Within MS-PBEl, SrCa2Ga4 (Immm) (+3.6% biaxial strain in the (001) plane) is found to have an atomic volume of 28 Å^3/atom.
Within DFT (LDA), α-silicon nitride is found to have an atomic volume of 10 Å^3/atom. As measured, it has a volume of 10.49 Å³/atom (diffraction).